In2BiSb [I-42d]; r²SCAN+rVV10; elongation of the equilibrium shape 1.01; flatness of the equilibrium shape 1; share of the equilibrium shape on its main form of face 54 %; mean surface energy of the equilibrium shape 0.50 J/m²; formation energy of a 5 nm particle 0.026 eV per atom; sphericity of the equilibrium shape 0.94
Sc6Ni5Ru [Cmmm], (100)-oriented surface; DFT (r2SCAN) (remark: on (100), S nearest to Sc, H to Ni, at a higher saddle than the lowest, with the bond at 1.45 Å); transition-state energy for splitting H2S in r2SCAN -0.49 eV
cubic perovskite BaNpO3; DFT-PBEsol; energy to lift an f electron into the empty bands, in the Hubbard-I limit 5.4 eV
Pt8Ga7Sn8Sb [F-43m]; DFT (r2SCAN); formation energy -0.52 eV per atom
ordered Sn0.5Ge0.5S2 [I-4]; r²SCAN+rVV10; shear modulus 13 GPa; Young's modulus 32 GPa
Ti3C2N [Immm]; RPBE; adsorption energy of Cl by RPBE -0.58 eV; adsorption energy of OH by RPBE 0.03 eV; adsorption energy of Cl less that of OH by RPBE -0.615 eV
ZrTa5C6 [C2/m], neutral missing C atom; DFT (r2SCAN); energy of a vacancy of the most electronegative element 0.65 eV; change of the net moment by a vacancy 0.00 μB
TiNbBe4 [F-43m]; DFT (r2SCAN); formation energy -0.21 eV per atom
CuTeSe [P2_13], (210)-oriented surface; RPBE; work function 4.82 eV
Sr5Ge3 [I4/mcm], (112)-oriented surface; r²SCAN+rVV10; surface energy 0.71 J/m²
Cs2MnCl5 [P4/mmm]; r²SCAN+U+rVV10; net magnetic moment 0.00 μB per atom
CsSm2CuSe4 [Cmcm], gap: HSE06, wavelength: 589, thickness: 500; an independent-particle absorption spectrum (r²SCAN, shifted to HSE06's gap) (remark: 4f levels left out); calculated height of the onset of absorption above the band gap 1.23 eV; refractive index at 589 nm 2.72; birefringence at 589 nm 0.214
Cu3SI [Pnma]; r²SCAN+rVV10; net magnetic moment 0.00 μB per atom
La3SbSe2 [Immm]; DFT (r2SCAN); bulk modulus 65 GPa
YCuW2O8 [P2/c], no spin; hybrid DFT (HSE06); calculated least direct gap 2.62 eV; density 7.21 g/cm³
SrZn2P2 [P-3m1], (10-11)-oriented surface; DFT (r2SCAN); ionization potential 3.74 eV [measured: SrZn2P2 (P-3m1): ionisation energy = 5 eV (powder, photoelectron yield spectroscopy)]